Simulation summary

According to DFT (PBE), trigonal Sc2AlN3 (P-3m1, #164) has an atomic volume of 10.5 Å^3/atom. Measurements on Zr3GeO8 (I-42m) find a volume of 10.91 Å³/atom (diffraction). According to DFT (LDA), orthorhombic Zr3GeO8 (Pmm2, #25) has an atomic volume of 10.7 Å^3/atom. According to DFT (PBE), tetragonal NbIrAl2 (I-4m2, #119) has an atomic volume of 15.5 Å^3/atom. According to DFT (PBEsol), cubic Li5BiO (F-43m, #216) (at 4 GPa) has an atomic volume of 15.0 Å^3/atom. At the MEAM (force field) level, Mn2FeCo (Pmmm) (+1% biaxial strain in the (001) plane) (remark: doubtful: it relaxed to a cell whose proportions differ from the given one's by over 8%) shows an atomic volume of 11.9 Å^3/atom. At the DFT (LDA) level, orthorhombic arsenic nitride (Cmc21, #36) shows an atomic volume of 13.5 Å^3/atom. According to DFT (PBE), tetragonal EuPd2Ge2 (P4/nmm, #129) (at 4 GPa) has an atomic volume of 18.8 Å^3/atom. In experiments on unstrained CrI2 (Cmc21), the volume is 33.43 Å³/atom (diffraction). At the PBE+D3(BJ) level, monoclinic chromium(II) iodide (P21, #4) (uniaxial [100] strain of -2%) shows an atomic volume of 31.1 Å^3/atom. At the SevenNet-l3i5 (machine-learned potential) level, tetragonal GeBiGaSe4 (I-4m2, #119) shows an atomic volume of 25.5 Å^3/atom. According to DFT (PBE), cubic Li6NiCl8 (Fm-3m, #225) has an atomic volume of 18.1 Å^3/atom. In the lab, unstrained SiC (R3m) shows a volume of 10.33 Å³/atom (diffraction). At the GFN1-xTB (tight binding) level, orthorhombic silicon carbide (Imm2, #44) (biaxial ε_∥ = -3%, (001) plane) shows an atomic volume of 11.3 Å^3/atom. At the DFT (r2SCAN) level, orthorhombic Ta2Se5 (Cmmm, #65) shows an atomic volume of 28.4 Å^3/atom. In the lab, CsVMo2O8 (P-3m1) at ambient pressure shows a volume of 18.45 Å³/atom (diffraction). According to PW91, trigonal CsVMo2O8 (P-3m1, #164) (at 2 GPa) has an atomic volume of 18.1 Å^3/atom. At the PBE+D3(BJ) level, cubic ordered Cd0.75Zn0.25Se (P-43m, #215) shows an atomic volume of 26.8 Å^3/atom. In the lab, YAs (Fm-3m) shows a volume of 24.21 Å³/atom (diffraction). At the PET-OMat-S (machine-learned potential) level, B1 yttrium arsenide shows an atomic volume of 24.8 Å^3/atom. At the PET-OMat-S (machine-learned potential) level, CoNi2Si6 (P-3m1) (-4.5% biaxial strain in the (0001) plane) shows an atomic volume of 12.5 Å^3/atom. According to PET-MAD-S 1.6 (machine-learned potential), tetragonal KGaSe2 (I-42d, #122) (biaxial ε_∥ = +1.6%, (001) plane) has an atomic volume of 29.2 Å^3/atom. As measured, Cr (Im-3m) has a volume of 11.99 Å³/atom (diffraction). According to SevenNet-l3i5 (machine-learned potential), Cr (Im-3m) has an atomic volume of 11.6 Å^3/atom. According to MACE-MPA-0 (machine-learned potential), SnSi2O6 (C222) (-2.4% uniaxial strain along [010]) has an atomic volume of 16.4 Å^3/atom. According to r2SCAN+D4, rhombohedral ordered Ga1.5Al0.5O3 (R3, #146) (biaxial ε_∥ = -0.8%, (0001) plane) has an atomic volume of 9.2 Å^3/atom. Experimentally, unstrained V3Si (Pm-3n) has a volume of 13.30 Å³/atom (diffraction). According to DFT (PBE), cubic trivanadium silicide (biaxial ε_∥ = -1%, (001) plane) has an atomic volume of 12.9 Å^3/atom. According to DFT (PBEsol), Au3CuNi2Sn2 (Amm2) (-2.4% uniaxial strain along [100]) has an atomic volume of 16.3 Å^3/atom. According to DFT (PBEsol), rhombohedral CuBi (R-3m, #166) has an atomic volume of 21.1 Å^3/atom. At the GFN1-xTB (tight binding) level, trigonal WSSe (P3m1, #156) shows an atomic volume of 17.9 Å^3/atom. According to MACE-MPA-0 (machine-learned potential), orthorhombic Ga3P2N (Cmc21, #36) (uniaxial [001] strain of +2.4%) has an atomic volume of 17.6 Å^3/atom. At the MACE-MPA-0 (machine-learned potential) level, WSiO4 (F-43m) (at 1.5 GPa) shows an atomic volume of 23.2 Å^3/atom. Experimentally, LaN (Fm-3m) has a volume of 18.62 Å³/atom (diffraction). At the DFT (r2SCAN) level, rock-salt lanthanum nitride shows an atomic volume of 18.6 Å^3/atom. Experiment gives Sn (I41/amd) a volume of 27.06 Å³/atom (298 K, diffraction). According to DFT (LDA), Sn (P63/mmc) has an atomic volume of 34.2 Å^3/atom. At the MACE-MPA-0 (machine-learned potential) level, hexagonal tantalum arsenide (P63mc, #186) shows an atomic volume of 18.7 Å^3/atom. According to SevenNet-0 (machine-learned potential), orthorhombic Zn2Hg2SeSTe2 (Pmm2, #25) has an atomic volume of 29.1 Å^3/atom. At the DFT (PBE) level, tetragonal CdSc2S4 (I-4, #82) shows an atomic volume of 27.5 Å^3/atom. Experiment gives SnSe (Fm-3m) a volume of 27.27 Å³/atom (diffraction). At the r2SCAN+rVV10 level, NaCl-type tin selenide shows an atomic volume of 26.9 Å^3/atom.